First-principles data

[r2SCAN] MnPdF5 (P-1): largest atomic moment = 3.13 μB, magnetisation = 0.26 T, lead of parallel spins over the best other order = -88 meV per magnetic atom
[PBE] Co3Ni (#194): largest atomic moment = 1.73 μB, magnetisation = 1.50 T, size of the spin polarisation at Fermi level = 53 %, lead of parallel spins over the best other order = 97 meV per magnetic atom
[r2SCAN] Li2V(PO4)F2 (#5): largest atomic moment = 1.55 μB, magnetisation = 0.00 T
[r2SCAN] Ca2YbBe3Si3 (#187): largest atomic moment = 0.31 μB, magnetisation = 0.00 T, size of the spin polarisation at Fermi level = 70 %
[PBE] TaMnNi2 (#139): largest atomic moment = 2.22 μB, magnetisation = 0.55 T, size of the spin polarisation at Fermi level = 39 %, lead of parallel spins over the best other order = 16 meV per magnetic atom
[PBE0] CuMn2Sn2O6(OH)4 (#14): largest atomic moment = 3.31 μB, magnetisation = 0.00 T
[PBE] RbGd2F7 (#127): largest atomic moment = 6.79 μB, magnetisation = 0.00 T, lead of parallel spins over the best other order = -1 meV per magnetic atom
[r2SCAN] Li2MnS2 (Fdd2): largest atomic moment = 4.13 μB, magnetisation = 0.00 T, lead of parallel spins over the best other order = -116 meV per magnetic atom
[r2SCAN] CoMnF8 (#2): largest atomic moment = 2.32 μB, magnetisation = 0.59 T
[r2SCAN] CaEuF4 (#141): largest atomic moment = 6.77 μB, magnetisation = 0.92 T, lead of parallel spins over the best other order = 1 meV per magnetic atom
[r2SCAN] Cs4Ni3PtO8 (#38) (remark: the magnetic order is undecided): largest atomic moment = 0.64 μB, magnetisation = 0.00 T, size of the spin polarisation at Fermi level = 0.0 %, lead of parallel spins over the best other order = -0.5 meV per magnetic atom
[r2SCAN+rVV10] Co2(CO3)Br2 (C2): largest atomic moment = 2.48 μB, magnetisation = 0.00 T, lead of parallel spins over the best other order = -18 meV per magnetic atom
[r2SCAN+U+rVV10] MnBr2 (#63): largest atomic moment = 4.51 μB, magnetisation = 0.00 T, lead of parallel spins over the best other order = -28.8 meV per magnetic atom; vs experiment: MnBr2 (CdI2 type, P-3m1): ordered moment = 5 μB (for Mn)
[r2SCAN+U+rVV10] NiO(OH) (#31): largest atomic moment = 1.16 μB, magnetisation = 0.40 T, size of the spin polarisation at Fermi level = 100 %, lead of parallel spins over the best other order = 101.4 meV per magnetic atom
[r2SCAN] BaMnCuP2 (#129): largest atomic moment = 3.65 μB, magnetisation = 0.00 T, size of the spin polarisation at Fermi level = 0.0 %, lead of parallel spins over the best other order = -426 meV per magnetic atom
[r2SCAN+U] NiSb2Si2O10 (#14) (remark: the magnetic order is undecided): largest atomic moment = 1.72 μB, magnetisation = 0.13 T, lead of parallel spins over the best other order = 0.0 meV per magnetic atom
[r2SCAN] Pb2FeSbO6 (#12): largest atomic moment = 3.90 μB, magnetisation = 0.00 T, lead of parallel spins over the best other order = -62 meV per magnetic atom
[r2SCAN] Li5CrMn3P4 (#8): largest atomic moment = 3.78 μB, magnetisation = 0.00 T
[r2SCAN+U] K2LiCoF6 (#12): largest atomic moment = 3.16 μB, magnetisation = 0.00 T, lead of parallel spins over the best other order = -1 meV per magnetic atom
[r2SCAN] BaSr2RhO5 (Immm): largest atomic moment = 0.42 μB, magnetisation = 0.00 T, lead of parallel spins over the best other order = -3 meV per magnetic atom
[r2SCAN+U] KNiO2 (C2/c): largest atomic moment = 0.81 μB, magnetisation = 0.00 T, lead of parallel spins over the best other order = -1 meV per magnetic atom
[r2SCAN+rVV10] MnOF2·2H2O (#12): largest atomic moment = 2.14 μB, magnetisation = 0.00 T, lead of parallel spins over the best other order = -236 meV per magnetic atom
[r2SCAN+U] Co2As2O7 (#8): largest atomic moment = 2.61 μB, magnetisation = 0.00 T, lead of parallel spins over the best other order = -9 meV per magnetic atom
[r2SCAN+rVV10] hexagonal CsCuCl3 (#178) (remark: the magnetic order is undecided): largest atomic moment = 0.58 μB, magnetisation = 0.09 T, lead of parallel spins over the best other order = -3 meV per magnetic atom; vs experiment: ordered moment = 0.58 μB (for Cu, at 4.2 K, by neutron diffraction, on a single crystal)